First-principles data

1. ferroelectric TaLiO3 (R3c): PBEsol Voigt–Reuss–Hill shear modulus 88.86 GPa, VRH Young's modulus 216.5 GPa, c11 230.7 GPa, c12 50.83 GPa, c13 82.47 GPa, c33 271.4 GPa [measured: shear modulus = 92.02 GPa (trigonal, 298 K, Hill average of single-crystal elastic constants), Young's modulus = 200 GPa (approximate value), C11 = 233.3 GPa (296 K, ultrasonic velocities), C12 = 47 GPa (single crystal, 298 K, constant field), C13 = 80 GPa (single crystal, 298 K, constant field), C33 = 279.8 GPa (trigonal, single crystal)]
2. ordered W0.25Mo0.75Se0.25Te1.75, nanosheet: PET-MAD-S 1.6 (machine-learned potential) (remark: doubtful: it includes the strain energy of another functional's geometry) E_f -0.3 eV atom⁻¹
3. ordered Sn0.5Ge0.5Se0.5Te0.5, nanosheet, uniaxially strained by +1% along a shortest lattice vector: rev-vdW-DF2 unit cell dimension a 4.239 angstrom, length of lattice vector b 4.558 angstrom, mean NN distance 2.730 angstrom, thickness excluding van der Waals radii 8.722 angstrom, shortest Ge nearest-neighbour distance 2.545 angstrom, distance from Ge to its farthest first-shell neighbor 2.833 angstrom
4. tin tungsten oxide (SnWO5) (Pm), ε_biax = +2.25% in the (010) plane: PET-OMat-S (machine-learned potential) energy difference ΔE with respect to the unstrained lattice 14.12 meV/atom, average in-plane normal stress (+ tensile, − compressive) 6.487 GPa
5. HfNbSe2Te2, sheet: PBE mean NN distance 2.700 angstrom, thickness excluding van der Waals radii 3.466 angstrom, unit cell dimension a 3.707 angstrom, length of lattice vector b 6.439 angstrom, mean distance between the niobium site and the 6 closest atoms 2.732 angstrom
6. W2RuIrO8 (Cmm2): PW91 (remark: doubtful) electronic density of states near the Fermi level (within about 0.4 eV) 0.355 states/eV per atom
7. hafnium iron germanide (HfFe6Ge6) (P6/mmm), ferromagnetic (0001) planes stacked antiferromagnetically: r2SCAN+rVV10 magnetic moment per atom 0.0 μB/atom
8. PtZrS2Se2 (Pm), cell parameters taken from TiPtS2Se2: GW (G0W0@PBE) calculated energy band gap 0.6 eV
9. Ru4Ge3C (R3), [0001] axis strained uniaxially by +1.5%: revTPSS energy difference ΔE with respect to the unstrained lattice 2.589 meV/atom, uniaxial stress (tension positive) 4.129 GPa
10. tantalum molybdenum nitride (TaMo3N4) (R-3m), at 12 GPa: PBE unit cell dimension a 3.061 angstrom, lattice parameter c 29.66 angstrom, mass density 10.87 g/cc, mean NN distance 2.151 angstrom, shortest Mo nearest-neighbour distance 2.152 angstrom, distance from Mo to its farthest first-shell neighbor 2.173 angstrom
11. MoSTe (P-3m1): rev-vdW-DF2 volume per atom 22 Å3/atom
12. lithium vanadium oxide (LiVO2) (I41/amd), [110] axis strained uniaxially by +1.2%: MACE-MPA-0 (machine-learned potential) energy difference ΔE with respect to the unstrained lattice 0.188 meV/atom, uniaxial stress (tension positive) 0.519 GPa
13. yttrium aluminum gallium nitride (YAlGaN3) (P3m1): LDA average electron effective mass 0.38 m0
14. WHfCN (P3m1): LAK electronic density of states near the Fermi level (within about 0.2 eV) 0.337 states/eV per atom, ⟨vF⟩ 4.125 10⁵ m/s
15. LaLi3PAs (P3m1): PBE compression modulus 54 GPa
16. SnSi2Ge3 (P3m1), uniaxial [0001] strain of +2%, laterally clamped: PBEsol mean NN distance 2.460 angstrom, shortest Sn nearest-neighbour distance 2.570 angstrom, distance from Sn to its farthest first-shell neighbor 2.677 angstrom